We ran MACE-MPA-0 (machine-learned potential) on Al1 Re8 Ti2 Zr1 [P3m1] and found that its compression modulus is 279 GPa.
We ran MACE-MPA-0 (machine-learned potential) on LiNbO3-type MgTiO3 [R3c] and found that its compression modulus is 155 GPa. In experiments on MgTiO3 (R-3), the bulk modulus is 161 GPa (single crystal, high-pressure single-crystal X-ray diffraction).
We ran MACE-MPA-0 (machine-learned potential) on Co3 Mn1 [I4/mmm] and found that its compression modulus is 139 GPa.
When Br1 Cl1 Cs2 F4 Pt1 [I4mm] is calculated with PET-MAD-S 1.6+D3(BJ) (machine-learned potential), the compression modulus is 20 GPa.
When Cu1 Pt1 Zr4 [I422] is calculated with EAM (force field), the compression modulus is 120 GPa.
We ran MACE-MPA-0 (machine-learned potential) on CsRbAg6Te3S [Cm] and found that its compression modulus is 11 GPa.
When Co1 Cu1 Pt2 [P4/mmm] is calculated with PBEsol, the compression modulus is 239 GPa.
We ran MACE-MPA-0 (machine-learned potential) on Al2 Ca2 Mg1 Tl4 [C2/m] and found that its compression modulus is 33 GPa.
We ran PBEsol on MgNi2P2 [I4/mmm] and found that its compression modulus is 147 GPa.
When Ge1 Ni1 P3 [Cc] is calculated with PBEsol, the compression modulus is 117 GPa.
We ran PET-OMat-S (machine-learned potential) on Al3 Cu4 [R3m] and found that its compression modulus is 113 GPa.
When MoCoNi2Si5 [I-4m2] is calculated with PBEsol, the compression modulus is 188 GPa.
We ran PBEsol on Al2 N4 Sc1 Y1 [R3m] and found that its compression modulus is 212 GPa.
When La3GaC [C2/m] is calculated with SevenNet-0 (machine-learned potential) (remark: doubtful: it relaxed to a cell whose proportions differ from the given one's by over 8%), the compression modulus is 47 GPa.
We ran PBEsol on Cl6 K1 Na2 Y1 [R-3] and found that its compression modulus is 19 GPa.
When Cd1 Mg2 O3 [P2/m] is calculated with PBEsol, the compression modulus is 152 GPa.
When Co2 Fe3 Ni3 [P4mm] is calculated with PBEsol, the compression modulus is 207 GPa.
We ran PET-OMat-S (machine-learned potential) on Au2 Pd2 V1 [I4/mmm] and found that its compression modulus is 147 GPa.
We ran vdW-DF-C09 on As2 P2 Pd2 Sr1 [Immm] and found that its compression modulus is 85 GPa.
When Fe1 In2 S4 [I-42m] is calculated with PBEsol, the compression modulus is 32 GPa.
We ran PET-MAD-S 1.6+D3(BJ) (machine-learned potential) on Br1 Po1 Sc1 [Pmmn] and found that its compression modulus is 23 GPa.
We ran EAM (force field) on Au2Cu3 [R-3m] and found that its compression modulus is 131 GPa.
We ran SevenNet-0 (machine-learned potential) on Ir3 Rh1 Sc6 Sn2 [I4mm] and found that its compression modulus is 115 GPa.
When Pt1 S1 Se3 Zr1 [Cm] is calculated with PET-OMat-S+D3(BJ) (machine-learned potential), the compression modulus is 43 GPa.